formula; symmetry; theory; remark; result; lab value
Ni2TmB2C; #139; r2SCAN+D3; -; E_form -0.6 eV/atom; -
CaB4O7; P21/c; revTPSS; -; E_form -2.6 eV/atom; formation enthalpy = -798.8 kcal/mol (single crystal, 298 K)
cubic ScN; -; DFT (r2SCAN); -; atomisation energy per atom 6.58 eV/atom; cohesive energy = 6.7 eV per atom (rock-salt)
B11 TiAu; P4/nmm; r2SCAN+rVV10; -; E_form -0.5 eV/atom; -
ZrTe3O8; Ia-3; r2SCAN+D3; -; lattice parameter a 11.269 Å; a = 11.308 Å (293 K, diffraction)
Bi2Mo2O9; P21/c; PBE+D3; D3 may have made this false; E_form -1.8 eV/atom; -
Ba3Er2P4S16; Pbcn; HSEsol; -; "lattice parameter a 18.964 Å; length of lattice vector b 10.202 Å; lattice parameter c 12.499 Å"; a = 19.078, b = 10.241, c = 12.568 Å (293 K, diffraction, on the paper's own axes)
AlB2-type LuB2; P6/mmm; DFT (r2SCAN); -; lattice parameter c 3.699 Å; a = 3.246, c = 3.704 Å (hexagonal)
A15 AuNb3; -; revPBE+D3; -; lattice parameter a 5.140 Å; a = 5.203 Å (A15, arc-melted, annealed in vacuum 1 week at 1400 C)
ZrRb2F6; #164; r2SCAN+D4; the highest of several in any direction; zone-center LO phonon frequency 585 1/cm; -
orthorhombic Ni2Si; -; revTPSS; -; bulk modulus B0 231 GPa; bulk modulus = 147 GPa (orthorhombic Pbnm, x-ray diffraction)
Pd(IO3)2; Pbca; DFT (r2SCAN); -; "lattice parameter a 6.052 Å; length of lattice vector b 6.135 Å; lattice parameter c 14.772 Å"; a = 5.839, b = 6.037, c = 15.071 Å (293 K, diffraction, on the paper's own axes)
CoP3; #204; PBE+U; -; "G (polycrystalline average) 114 GPa; tensile modulus (isotropic) 271 GPa; ν_iso 0.187; elastic constant C11 306 GPa; elastic constant C12 63.6 GPa; elastic constant C13 63.6 GPa"; -
ZnMn2As2; #164; hybrid DFT (HSE06); -; calculated min. direct gap 1.36 eV; -
CuB2O4; I-42d; hybrid DFT (HSE06); -; static dielectric constant 6; static permittivity = 5.3 (tetragonal, ceramic, 293 K, terahertz time domain spectroscopy)
argyrodite-type Ag8SiS6; #33; B3LYP; it relaxed far from the starting structure; "lattice parameter a 15.468 Å; length of lattice vector b 7.827 Å; lattice parameter c 10.952 Å"; a = 15.058, b = 7.436, c = 10.541 Å (298 K, powder XRD, on the paper's own axes)